DFT results

Within PET-MAD-S 1.6 (machine-learned potential), monoclinic Cd₂Si₂BiAs₃ (No. 5) is found to have a K_0 of 57 GPa. Within MACE-MPA-0+D3(BJ) (machine-learned potential), monoclinic HfTh₂O₃I₆ (No. 8) is found to have a mean atomic volume of 26.8 Å³/atom. Within PBEsol, tetragonal MgHgSn₂P₄ (No. 82) is found to have a mean atomic volume of 24.9 Å³/atom. TaW2Mo2 (I4/mmm) was studied in MACE-MPA-0 (machine-learned potential), where its c44 equals 103.0 GPa, its polycrystalline Poisson's ratio ν (Hill average) equals 0.336, its polycrystalline P-wave velocity equals 5.712 km s⁻¹, its polycrystalline shear wave velocity equals 2.840 km s⁻¹ and its Debye temperature from elastic wave velocities equals 374.2 K. CuGeBiTe (R3m) was studied in PBEsol (remark: without LO-TO splitting), where its highest Γ-point phonon frequency equals 220 1/cm. orthorhombic Ba₂C₃ (No. 58) was studied in GLLB-SC, where its electron effective mass m* equals 0.93 m_e. In experiments on ScPd2Sn (Fm-3m), the volume is 17.19 Å³/atom (diffraction). Within PBEsol, Heusler ScPd₂Sn is found to have a mean atomic volume of 17.1 Å³/atom. orthorhombic indium antimony telluride (In₃SbTe₂) (No. 71) was studied in PBEsol, where its frequency of the lowest Γ-point optical mode (negative values denote imaginary frequencies) equals 42.78 1/cm. rhombohedral AcGaF₆ (No. 166) was studied in r²SCAN+SOC, where its ΔH_f equals -3.73 eV per atom. Within r²SCAN+SOC, tetragonal YAu₂Ge₂ (No. 139) (at 6 GPa) is found to have an electronic DOS in a window of about ±0.2 eV centered on the Fermi energy of 0.227 states/eV per atom. Within rev-vdW-DF2, monoclinic PdSnSe₄ (No. 12) is found to have a polycrystalline shear modulus in the Voigt-Reuss-Hill approximation of 19.37 GPa, a VRH Young's modulus of 50.60 GPa and a polycrystalline Poisson's ratio ν (Hill average) of 0.306. Ti3Si (Pm-3n) was studied in r2SCAN, where its electronic DOS in a window of about ±0.2 eV centered on the Fermi energy equals 1.413 states/eV per atom.